{"compound": "indium orthovanadate", "space_group": "I4_1/a", "method": "r2SCAN", "mean electronic dielectric constant ε∞": 5.313, "zero-frequency electronic refractive index (directional average)": 2.305, "birefringence (ne − no)": -0.144}
{"compound": "Rb5InC2O6F2", "space_group": "Pm", "method": "r2SCAN", "remark": "without LO-TO splitting", "maximum zone-center phonon frequency (no LO-TO splitting) [cm-1]": 1472}
{"compound": "Ti3Mo2WGe2Si", "space_group": "Amm2", "method": "r2SCAN", "average nearest-neighbor distance around W (CN = 4) [Å]": 2.545}
{"compound": "Zn3Si2GeP6", "space_group": "C2", "method": "HSE06", "calculated band-gap energy [eV]": 1.3}
{"compound": "AgHg2InS4 (silver mercury indium sulfide)", "space_group": "I-42m", "system": "+3% [001] uniaxial strain", "method": "r2SCAN+SOC", "strain energy [meV atom⁻¹]": 1.706, "σ (uniaxial, tension positive) [GPa]": 0.759}
{"compound": "TiGa2Al3 intermetallic", "space_group": "P-4m2", "method": "r2SCAN", "remark": "without LO-TO splitting", "maximum zone-center phonon frequency (no LO-TO splitting) [cm-1]": 336}
{"compound": "ScRhAu2 intermetallic", "space_group": "P4/mmm", "system": "-1.5% [110] uniaxial strain", "method": "PET-MAD-S 1.6 (machine-learned potential)", "strain energy [meV atom⁻¹]": 1.132, "σ (uniaxial, tension positive) [GPa]": -1.626}
{"compound": "Hf2TaSe4Te2", "space_group": "P3m1", "system": "+1% strain along the [1-100] axis, no transverse cell relaxation", "method": "r2SCAN+D3(BJ)", "mean nearest-neighbor separation [Å]": 2.689, "distance from hafnium to the closest atom in its first coordination shell [Å]": 2.640, "longest Hf bond length in the first coordination shell [Å]": 2.871}
{"compound": "K2GaYO4", "space_group": "P2/m", "system": "on the lattice of K2GaInO4", "method": "HISS+SOC", "lowest optical phonon frequency at Γ (imaginary shown as negative) [cm-1]": 110.4}
{"compound": "Cd5MgS4Te2", "space_group": "P3m1", "method": "PET-OMat-S (machine-learned potential)", "elastic stiffness constant C44 [GPa]": 15.45, "Poisson's ratio (Voigt–Reuss–Hill average)": 0.341, "longitudinal sound speed in the polycrystalline material [km s⁻¹]": 3.775, "polycrystalline shear wave velocity [km s⁻¹]": 1.854, "Debye temperature (elastic) [K]": 202.3}
{"compound": "TaIrGe", "space_group": "P-62m", "method": "PBEsol", "elastic stiffness constant C33 [GPa]": 324.7, "elastic stiffness constant C44 [GPa]": 97.59, "Poisson's ratio (Voigt–Reuss–Hill average)": 0.346, "longitudinal sound speed in the polycrystalline material [km s⁻¹]": 4.793, "polycrystalline shear wave velocity [km s⁻¹]": 2.325, "Debye temperature (elastic) [K]": 313.1}
{"compound": "Mg3Cu2In", "space_group": "P4/mmm", "system": "+0.75% biaxial strain in the (001) plane", "method": "SCAN", "average DOS within approximately ±0.2 eV of the Fermi level [states/eV per atom]": 0.288}
{"compound": "TaNb2C", "space_group": "P63/mmc", "method": "r2SCAN", "average DOS within approximately ±0.2 eV of the Fermi level [states/eV per atom]": 0.935}
{"compound": "V2Te (vanadium telluride)", "space_group": "P4/nmm", "method": "LDA (VWN)", "average DOS within approximately ±0.2 eV of the Fermi level [states/eV per atom]": 0.906}
{"compound": "GeBi2SeTe3", "space_group": "R3m", "system": "biaxial ε∥ = +1.2%, (11-20) plane", "method": "HSE06", "calculated Eg (direct) [eV]": 0.306}
{"compound": "Zr2NiSn intermetallic", "space_group": "P2_1/m", "method": "BLYP", "average DOS within approximately ±0.2 eV of the Fermi level [states/eV per atom]": 1.026}
{"compound": "CrAlH6 (chromium aluminum hydride)", "space_group": "R-3", "method": "r2SCAN", "lowest optical phonon frequency at Γ (imaginary shown as negative) [cm-1]": 278.8}
{"compound": "Ti2CN4", "space_group": "P-3m1", "system": "cell parameters taken from Hf2CN4", "method": "PBE0", "calculated Eg (direct) [eV]": 3.209}
{"compound": "Ta2ZrTiSi2", "space_group": "C2/m", "method": "vdW-DF2", "average DOS within approximately ±0.4 eV of the Fermi level [states/eV per atom]": 0.679}
{"compound": "SbCoF6", "space_group": "R-3", "method": "PET-OMat-S (machine-learned potential)", "atomic volume [Å^3/atom]": 16}
{"compound": "CaMgRh2N2", "space_group": "Fmmm", "method": "AM05", "average DOS within approximately ±0.4 eV of the Fermi level [states/eV per atom]": 0.402, "enthalpy of mixing ΔH_mix from the P42/mmc end members CaRhN and MgRhN [meV atom⁻¹]": 11.50}
{"compound": "WAu4 intermetallic", "space_group": "R-3m", "method": "PBEsol", "remark": "without LO-TO splitting", "maximum zone-center phonon frequency (no LO-TO splitting) [cm-1]": 170}
{"compound": "Zn3AsCl2I", "space_group": "Pm", "method": "PBEsol", "polycrystalline shear wave velocity [km s⁻¹]": 1.815, "Debye temperature (elastic) [K]": 201.6}
{"compound": "CaPt3Al2 intermetallic", "space_group": "P6/mmm", "method": "PET-OMat-S (machine-learned potential)", "incompressibility [GPa]": 129}
{"compound": "disodium peroxide", "space_group": "P-62m", "method": "PBEsol", "atomic volume [Å^3/atom]": 12, "measured": "volume = 12.40 Å³/atom (diffraction)"}
{"compound": "PdPt2Sb2 (palladium platinum antimonide)", "space_group": "R-3m", "system": "-1% [1-100] uniaxial strain", "method": "r2SCAN", "lowest optical phonon frequency at Γ (imaginary shown as negative) [cm-1]": 67.39}
{"compound": "ordered Rb2PdAs1.5P0.5", "space_group": "Pm", "method": "MACE-MPA-0 (machine-learned potential)", "Voigt–Reuss–Hill shear modulus [GPa]": 10.67, "E_VRH [GPa]": 27.69, "maximum zone-centre phonon frequency ω_max of the modelled cell [cm-1]": 355.2, "enthalpy of mixing ΔH_mix from the Cmcm end members Rb2PdP2 and Rb2PdAs2 [meV atom⁻¹]": -2.098, "Poisson's ratio (Voigt–Reuss–Hill average)": 0.297, "longitudinal sound speed in the polycrystalline material [km s⁻¹]": 2.935}
{"compound": "Ta2NiAl3 intermetallic", "space_group": "P6_3/mmc", "method": "PBEsol", "atomic volume [Å^3/atom]": 14}
{"compound": "K2CdZrO4", "space_group": "I-4", "method": "PBEsol", "lowest optical phonon frequency at Γ (imaginary shown as negative) [cm-1]": 83.86}
{"compound": "LaHBrI", "space_group": "P6_3mc", "method": "DD-PBE0", "calculated band-gap energy [eV]": 5.0}
{"compound": "SnGe3Se8", "space_group": "C2", "method": "r2SCAN", "longitudinal sound speed in the polycrystalline material [km s⁻¹]": 2.710, "polycrystalline shear wave velocity [km s⁻¹]": 1.583, "Debye temperature (elastic) [K]": 169.5}
{"compound": "Au3Ag", "space_group": "Pmm2", "system": "at 3 GPa", "method": "HSE06", "calculated band-gap energy [eV]": 0.0}